DFT results

Crystal & Symmetry & System & lab value & Method & Remark & Result \\
\hline
AlIn$_5$P$_6$ & #157 & - & - & PBEsol & - & bulk modulus 70 GPa \\
orthorhombic SiP & Cmc21 & - & formation enthalpy -61.9 kJ/mol (298 K) & r2SCAN+rVV10 & doubtful: it includes the strain energy of another functional's geometry & formation energy from the elements -0.2 eV atom⁻¹ \\
Na$_2$LiCa$_6$N$_3$Se$_3$ & #12 & under biaxial strain of +3% in the (100) plane, other dimensions fixed & - & r2SCAN & - & average nearest-neighbour interatomic distance 2.459 Å; minimum first-shell distance around Na 2.308 Å; maximum first-shell bond length around sodium 2.354 Å \\
C$_4$H$_4$N$_8$ & #14 & pressurized to 4 GPa & - & rVV10 & - & lowest optical phonon frequency at Γ (imaginary shown as negative) 53.16 cm-1 \\
ordered Ga$_{0.5}$Al$_{0.5}$Te & #140 & - & - & r2SCAN & - & theoretical density 5.044 g/cm³; average nearest-neighbour interatomic distance 2.819 Å; a-axis lattice constant 8.306 Å; c lattice constant 6.718 Å; avg. NN distance at the Te site (2 neighbors) 2.639 Å \\
UAu$_2$Si$_2$ & #129 & - & UAu2Si2 (tetragonal ThCr2Si2 type, I4/mmm): ordered moment 0.9 μB (single crystal, for U, 2 K, single-crystal neutron diffraction with bulk magnetization) & mBEEF & not the ground state & N(E) within ~0.2 eV of E$_F$ 1.619 states/eV per atom; spin polarization near E$_F$ 81.23 %; maximum atom-resolved spin moment 2.560 μB \\
CsKI2O6 & Pm & +1.5% biaxial strain in the (001) plane & - & GLLB-SC & - & electron effective mass 0.65 m0 \\
Rh$_3$Co$_4$Ni & #6 & - & - & PBEsol & - & magnetic moment 1.1 Bohr magnetons per atom \\